Calculated properties

[PET-MAD-S 1.6 (machine-learned potential)] MoReS4 (space group Pm) (remark: doubtful: it includes the strain energy of another functional's geometry): formation energy = -0.69 eV per atom
[DFT-LDA] ScAlO3 (space group R3c), Cd at the Al position, 1-in-8 replacement: total spin magnetic moment of the cell = 1 μB, maximum spin magnetic moment on a single atom = 0.103 μB
[DFT (PBEsol)] RuNiSi2(100) surface (space group Pmn2_1), film 6.0 angstroms in thickness: E_surf = 2.27 J/m²
[DFT (PBEsol)] TaNb2N3(11-20) surface (space group P-6m2), film 4.4 angstroms in thickness: nearest-neighbor distance averaged over all atoms = 2.090 Å, distance between the top and bottom atomic planes of the slab = 2.762 Å, minimum distance between any two atoms = 2.034 Å
[DFT (PBEsol)] Hf4PtS8Se2, atomically thin sheet (remark: doubtful: it includes the strain energy of another functional's geometry): formation energy = -1.28 eV per atom
[PET-OMAD-S+D3(BJ) (machine-learned potential)] NaAgO (space group I4/mmm): V/N = 16.2 Å3/atom [lab value: volume 17.43 Å³/atom (diffraction)]
[DFT (r2SCAN)] CuNi3, (111) slab, ~8 Å thick, outermost Cu replaced by Pt (remark: doubtful): workfunction = 5.14 eV
[hybrid DFT (HSE06)] HfCl4 (space group P2/c): calculated bandgap = 5.18 eV